Calculations on FeTa3O6F6 (space group R3m) with r²SCAN+U+rVV10 yield a volume of 18.4 Å³ per atom.
Calculations on BeH6Rb2Sr (space group P21, #4) with DFT (r2SCAN) yield a volume of 16.1 Å³ per atom.
With r²SCAN+D4, we obtain for Bi2Sb2S3 (space group R-3m) a volume of 28.0 Å³ per atom.
With DFT (r2SCAN), we obtain for Mg2Nb3W5 (space group Cmme) a volume of 17.3 Å³ per atom.
With DFT (r2SCAN), we obtain for Ir7Re2Ru3 (space group Amm2, #38) a volume of 14.1 Å³ per atom.
With r²SCAN+U, we obtain for NbO5Ti2 (space group Pmn21, #31) (spin-paired calculation) a volume of 10.9 Å³ per atom.
With DFT (r2SCAN), we obtain for InN4Sc3 (space group P4mm, #99) a volume of 14.3 Å³ per atom.
With r²SCAN+rVV10, we obtain for CoIrPt2Te6 (space group Pmn21, #31) a volume of 22.8 Å³ per atom.
Calculations on B12H9Mg (space group P-3m1, #164) with r²SCANh yield a volume of 10.5 Å³ per atom.
Calculations on Al2GeRu (space group Cmcm, #63) (spin-paired calculation) with DFT (r2SCAN) yield a volume of 15.4 Å³ per atom.
Calculations on CeN (space group Fm-3m) with DFT (r2SCAN) yield a volume of 16.4 Å³ per atom. When it is measured, the volume is 15.73 Å³/atom (diffraction).
With DFT (r2SCAN), we obtain for In2O4Zn3 (space group P-3m1, #164) (spin-paired calculation) a volume of 14.1 Å³ per atom.
With r²SCAN+U, we obtain for FeO10SbSc4 (space group Pm, #6) a volume of 11.4 Å³ per atom.
With r²SCAN0, we obtain for Ca5La2O6 (space group R-3m) a volume of 16.2 Å³ per atom.
With r²SCAN+rVV10, we obtain for LiI (space group Fm-3m) a volume of 26.5 Å³ per atom. As measured, it has a volume of 27.00 Å³/atom (diffraction).
Calculations on AlGeSiTe (space group P-3m1, #164) with r²SCAN+rVV10 yield a volume of 26.0 Å³ per atom.
With r²SCAN+U, we obtain for Mn2O3 (space group C2/c, #15) a volume of 10.4 Å³ per atom. In experiments on Mn2O3 (Ia-3), the volume is 10.48 Å³/atom (diffraction).
With DFT (r2SCAN), we obtain for CsMnIrH6 (space group P6322) a volume of 14.3 Å³ per atom.
Calculations on AuBiEuO6Y (space group P-1, #2) with DFT (r2SCAN) yield a volume of 14.6 Å³ per atom.
Calculations on PbSi6 (space group Cmcm, #63) with DFT (r2SCAN) yield a volume of 19.5 Å³ per atom.
Calculations on O4TiW (space group P2/c, #13) with DFT (r2SCAN) yield a volume of 10.6 Å³ per atom.
Calculations on MgTe (space group Cmc21) with r²SCAN+rVV10 yield a volume of 30.7 Å³ per atom. Measurements on MgTe (P63mc) find a volume of 32.42 Å³/atom (diffraction).
With DFT (r2SCAN), we obtain for O6Pb2SbSc (space group R3, #146) a volume of 13.4 Å³ per atom.
Calculations on CaMo3P (space group P-3m1, #164) with DFT (r2SCAN) yield a volume of 19.1 Å³ per atom.
With DFT (r2SCAN), we obtain for Ba3Sb2P4 (space group P21/c) a volume of 31.3 Å³ per atom.
Calculations on Ga2HfO3 (space group Pc) with DFT (r2SCAN) yield a volume of 13.6 Å³ per atom.
With DFT (r2SCAN), we obtain for Ca2PY (space group P4/nmm, #129) a volume of 33.2 Å³ per atom.
With DFT (r2SCAN), we obtain for MgO6Sc2Zr (space group R3, #146) a volume of 11.6 Å³ per atom.
Calculations on HfNiAs2 (space group P-6m2) with r²SCAN+rVV10 yield a volume of 16.8 Å³ per atom.
With DFT (r2SCAN), we obtain for TiTaFe2 (space group Fm-3m) a volume of 13.7 Å³ per atom.
With DFT (r2SCAN), we obtain for MnN5Zr3 (space group Cm, #8) a volume of 12.4 Å³ per atom.
With r²SCAN+rVV10, we obtain for CrVTe4 (space group P21/c) a volume of 25.4 Å³ per atom.